WC run on ordered CuSn0.5Ge0.5P2 [I-4] (remark: doubtful: it includes the strain energy of another functional's geometry) finished: ΔEf = -0.04 eV atom⁻¹
PET-OMat-S (machine-learned potential) run on TaTi2Fe3Co3Si3 [Imm2] finished: ΔEf = -0.58 eV atom⁻¹
hybrid DFT (HSE06) run on ScMg4Sr [F-43m], +2.4% uniaxial strain along [110] (remark: without LO-TO splitting) finished: highest phonon wavenumber at q = 0 (without LO–TO splitting) = 313 cm-1
DFT (r2SCAN) run on hexagonal yttrium sesquioxide [P-3m1] finished: cell volume per atom = 13.5 Å^3/atom [measured: Y2O3 (Ia-3): volume = 14.87 Å³/atom (diffraction)]
optB88-vdW run on KAuS2 [P4/mbm] finished: ΔEf = -0.74 eV atom⁻¹
DFT (PBEsol) run on dimagnesium silicide (Mg2Si) [Fm-3m], +1% biaxial strain in the (001) plane finished: lowest Γ-point phonon frequency excluding acoustic modes (imaginary reported as negative) = 248.7 cm-1
r2SCAN+rVV10 run on GaCoBa2 [R3m], -0.5% uniaxial strain along [11-20] finished: electronic density of states near the Fermi level (within about 0.2 eV) = 1.183 states/eV per atom, E_strained − E_unstrained = 0.019 meV/atom, uniaxial stress (tension positive) = -0.059 GPa
DFT (r2SCAN) run on AlCo2Ta [Fm-3m] finished: ΔEf = -0.51 eV atom⁻¹